First-principles data

CrMoN$_{2}$ (Cc, #9) by DFT (r2SCAN) (remark: doubtful: it includes the strain energy of another functional's geometry) => formation energy -0.49 eV per atom
orthorhombic CrVO4 (Cmcm) by DFT-LDA (remark: doubtful: it includes the strain energy of another functional's geometry) => formation energy -2.42 eV per atom
Li$_{2}$PbGeTe$_{4}$ (I-4, #82) by DFT (r2SCAN) (remark: doubtful: it includes the strain energy of another functional's geometry) => formation energy -0.50 eV per atom
Ga$_{6}$AlN$_{7}$ (C2/m, #12) by r2SCAN+SOC (remark: doubtful: it includes the strain energy of another functional's geometry) => formation energy -0.34 eV per atom
AgHV$_{2}$O$_{6}$ (R3, #146) by PW91 (remark: doubtful: it includes the strain energy of another functional's geometry) => formation energy -1.62 eV per atom
WTiO$_{4}$ (Cmmm, #65) by DFT (PBEsol) => formation energy -2.52 eV per atom
HgTeWO$_{6}$ (P-42$_{1}$m, #113) by r2SCAN+rVV10 (remark: doubtful: it includes the strain energy of another functional's geometry) => formation energy -1.50 eV per atom
CoAl (Cm, #8) by DFT (r2SCAN) (remark: doubtful: it includes the strain energy of another functional's geometry) => formation energy -0.31 eV per atom; vs observed: CoAl (Pm-3m): formation enthalpy -108 kJ/mol (give or take 0.03, by calorimetry, though another measurement gave -0.694 eV)
SbAl$_{3}$P$_{3}$As (Pmm2, #25) by DFT (PBE) => formation energy -0.25 eV per atom
KLaHf$_{2}$O$_{6}$ (I-42m, #121) by DFT-LDA (remark: doubtful: it includes the strain energy of another functional's geometry) => formation energy -3.58 eV per atom
CoCu$_{3}$Al$_{3}$ (R3m, #160) by DFT (PBEsol) => formation energy -0.14 eV per atom
LaCo$_{3}$B$_{4}$O$_{12}$ (R32, #155) by revTPSS (remark: doubtful: it includes the strain energy of another functional's geometry) => formation energy -1.95 eV per atom
In$_{2}$GaTlSb$_{4}$ (Pm, #6) by DFT (PBEsol) => formation energy -0.01 eV per atom
VPtSi (P-62m, #189) by PET-OMat-S (machine-learned potential) (remark: not the ground state) => formation energy -0.62 eV per atom
MoReTe$_{4}$ (P-6m2, #187) by DFT-LDA (remark: doubtful: it includes the strain energy of another functional's geometry) => formation energy -0.04 eV per atom
Zn$_{2}$HfPbO$_{6}$ (R3, #146) by SevenNet-0 (machine-learned potential) => formation energy -1.85 eV per atom
ordered TiSi$_{0.5}$Ge$_{0.5}$ (Pmmm, #47) by DFT (r2SCAN) => formation energy -0.49 eV per atom
CoNiCuAl$_{3}$ (Cmcm, #63) by SevenNet-0 (machine-learned potential) (remark: doubtful: it relaxed to a cell whose proportions differ from the given one's by over 8%) => formation energy -0.40 eV per atom
TiSnS$_{4}$ (I-4, #82) by DFT (r2SCAN) => formation energy -0.85 eV per atom
Sn3N4 (P31c) by DFT (PBE) (remark: doubtful: it includes the strain energy of another functional's geometry) => formation energy 0.44 eV per atom
Fe$_{2}$RhCo (Cmmm, #65) by MACE-MPA-0 (machine-learned potential) => formation energy -0.04 eV per atom
MoPtS$_{4}$ (P2/m, #10) by DFT (PBE) (remark: doubtful: it includes the strain energy of another functional's geometry) => formation energy -0.47 eV per atom
PbGeCO (P3m1) by DFT-LDA => formation energy -0.09 eV per atom
Ca$_{2}$RuO$_{4}$ (I4/mmm, #139) by SevenNet-l3i5 (machine-learned potential) => formation energy -2.06 eV per atom